Computed values

Q: What does revTPSS give for Mg substituting for Ti (site 3 of 3) in Ti5Ir3 in P4/mmm (1 in 20)?
A: The density of states within about 0.4 eV of the Fermi level is 0.782 states/eV per atom.

Q: What does HSE06 hybrid DFT give for chlorine replacing tellurium (ClTe) in trigonal LiLuSTe in No. 156 (1 in 9) (remark: doubtful)?
A: The net spin moment of the cell is 1 μB.

Task: estimate the PET-OMAD-S (machine-learned potential) result for monoclinic Cd3Pb5Sn2Se4Te6 in No. 5 (remark: doubtful: the cell and its end members may not have kept one structure).
Answer: energy of mixing from Pb4SnSe2Te3 and Cd4SnSe2Te3 in the Imm2 structure 12.98 meV/atom

Q: What does HISS give for monoclinic La2Ni3Ga2 in No. 11?
A: The density of states within about 0.4 eV of the Fermi level is 0.465 states/eV per atom.

Q: What does r2SCAN meta-GGA give for Sr3Ni in P6322 (remark: doubtful: the average over energy may be far from the value at the Fermi level itself, and can even change the other way)?
A: The density of states within about 0.4 eV of the Fermi level is 0.668 states/eV per atom.

Task: estimate the r2SCAN meta-GGA result for the (11-20) trigonal palladium metaarsenate surface in No. 162 (7.4 Å film) (remark: doubtful: the cells may differ in a second way, such as a distortion that only some of them made, so their differences needn't come from the stated change).
Answer: calculated band gap 0.38 eV

Q: What does HISS give for the (010) surface of ZnTiO3 in Cmc21 (6.8 Å film)?
A: The calculated smallest direct gap is 4.704 eV.
Experimentally, bulk ZnTiO3 (R-3) has a band gap of 3.1 eV.

Task: estimate the DFT-LDA result for the (1 0 0) monoclinic CoNiSi2 surface in No. 4 (8.8 Å film).
Answer: density of states within about 0.2 eV of the Fermi level 0.656 states/eV per atom

Task: estimate the r2SCAN meta-GGA result for a neutral indium monovacancy (VIn) in hexagonal ordered Sc2In0.5Ga0.5N in No. 187 (32-atom cell, from the pure elements) (remark: doubtful).
Answer: formation energy 2.18 eV

Task: estimate the r2SCAN meta-GGA result for molybdenum replacing magnesium (MoMg) (site 2 of 2) in clinoenstatite-type magnesium metagermanate (8.33% Mo) (remark: doubtful: the moment doesn't fit the electron count, so bands are partly filled on this k-mesh).
Answer: calculated widest gap near the Fermi level 1.510 eV and calculated gap between filled and empty levels 0.000 eV
In the lab, undoped MgGeO3 (Pbca) shows an optical gap of 5.68 eV (polycrystal, 295 K, diffuse reflectance).

Q: What does DFT-LDA give for the (1 0 0) tetragonal YRhAu2 surface in No. 139 (4.0 Å film) (remark: doubtful)?
A: The density of states within about 0.2 eV of the Fermi level is 0.568 states/eV per atom.

Q: What does HSE06 hybrid DFT give for zirconium replacing lanthanum (ZrLa) in tetragonal LaIrPdAs2 in No. 129 (1 in 8)?
A: The substitution energy is 2.39 eV.

Q: What does DFT (PBEsol) give for a neutral In-on-Ni antisite (site 1 of 2) in Ni6InSn in P-6m2 (24-atom cell, from the pure elements)?
A: The formation energy is 0.90 eV.

Q: What does HSE06 hybrid DFT give for the (001) surface of WIr8 in I4/mmm (3.8 Å film) (remark: doubtful: it includes the strain energy of another functional's geometry)?
A: The surface energy is 3.48 J/m².

Q: What does HSE06 hybrid DFT give for triclinic Y6Si2SbTe3 in No. 2?
A: The density of states within about 0.4 eV of the Fermi level is 0.202 states/eV per atom.

Task: estimate the HISS result for the (11-20) rhombohedral LaAgSeTe surface in No. 166 (11.8 Å film).
Answer: calculated band gap 2.52 eV